Simulation summary

perovskite Sc3AlN
functional: r2SCAN
K0: 116 GPa

Ra8Hg4Sn3Bi (space group Pm-3m)
functional: r2SCAN
K0: 25 GPa

tetragonal ordered SrLaHg0.5Zn0.5Tl (space group P-4m2)
functional: r2SCAN
K0: 42 GPa

monoclinic Sr2OsMoO6 (space group P2_1/c)
functional: r²SCAN+U
K0: 176 GPa

trigonal MgSi2B2 (space group P-3m1)
functional: r²SCAN+rVV10
K0: 97 GPa

cubic MgWO4 (magnesium wolframate) (space group P-43m)
functional: r²SCAN+U
K0: 113 GPa
experiment: MgWO4 (wolframite, P2/c): bulk modulus 160 GPa (powder, high-pressure x-ray diffraction)

triclinic MoNO2F5 (space group P1)
functional: r²SCAN+rVV10
K0: 15 GPa

monoclinic Ti6Sn7O26 (space group C2/c)
functional: r2SCAN
K0: 201 GPa